Computed values

cubic Pb2FeH6 (space group Fm-3m, No. 225)
functional: hybrid DFT (HSE06)
calculated smallest direct gap: 2.110 eV
median energy of the optical transitions: 5.866 eV

monoclinic Sn6H18F2N2Pd (space group C2/m, No. 12)
functional: hybrid DFT (HSE06)
calculated smallest direct gap: 3.681 eV

PbGe2Se3 (space group P21/m), on the lattice of PbSn2Se3
functional: hybrid DFT (HSE06)
calculated smallest direct gap: 0.661 eV

monoclinic ordered GeSe0.5Te0.5 (space group Cm, No. 8)
functional: B3LYP
calculated smallest direct gap: 1.609 eV
median energy of the optical transitions: 3.817 eV

C4H10N2O4 (space group Pccn), +1% biaxial strain in the (010) plane
functional: DFT-LDA
calculated smallest direct gap: 5.121 eV

Ba3GeO (space group Pnma), +3.6% shear strain between [001] and [100]
functional: M06
calculated smallest direct gap: 1.108 eV
experiment: Ba3GeO (Pnma): optical gap = 0.58 eV (at an unstated temperature, by diffuse reflectance, on a polycrystal)

orthorhombic CaB2S4 (space group Cccm, No. 66)
functional: DSH
calculated smallest direct gap: 3.874 eV

monoclinic Bi3SbTe3 (space group P21/m, No. 11)
functional: ωB97X
calculated smallest direct gap: 4.196 eV

Nb3VO10 (space group P1)
functional: hybrid DFT (HSE06)
calculated smallest direct gap: 3.538 eV

monoclinic AsOF (space group P21, No. 4)
functional: rMS-RPBEl
calculated smallest direct gap: 4.581 eV

Ba2BiTaO6 (space group C2/m), +0.75% uniaxial strain along [001]
functional: hybrid DFT (HSE06)
calculated smallest direct gap: 3.534 eV
median energy of the optical transitions: 8.536 eV
energy relative to the unstrained cell: 0.400 meV/atom
uniaxial stress, positive in tension: 1.305 GPa
experiment: Ba2BiTaO6 (R-3): band gap = 3.2 eV (film, 40 nm, optical absorption)

InGaWO6 (space group P-31c), -1.5% uniaxial strain along [0001]
functional: DFT (r2SCAN)
calculated smallest direct gap: 3.158 eV

rhombohedral SrPdP2O6 (space group R3, No. 146)
functional: rSCAN
calculated smallest direct gap: 1.285 eV

monoclinic BiSeBr (space group P21/m, No. 11)
functional: HSE06+D3
calculated smallest direct gap: 2.317 eV
median energy of the optical transitions: 5.001 eV
experiment: BiSeBr (Pnma): smallest direct gap = 1.54 eV (film, room-temperature photoluminescence peak)

monoclinic C16H10ZnN4S4 (space group C2, No. 5), +2% biaxial strain in the (010) plane
functional: rVV10
calculated smallest direct gap: 2.684 eV

tetragonal Mg3BN3 (space group P4/mmm, No. 123), +0.75% biaxial strain in the (100) plane
functional: WC
remark: doubtful: the gap is so narrow that the bands may be crossed or inverted
calculated smallest direct gap: 0.258 eV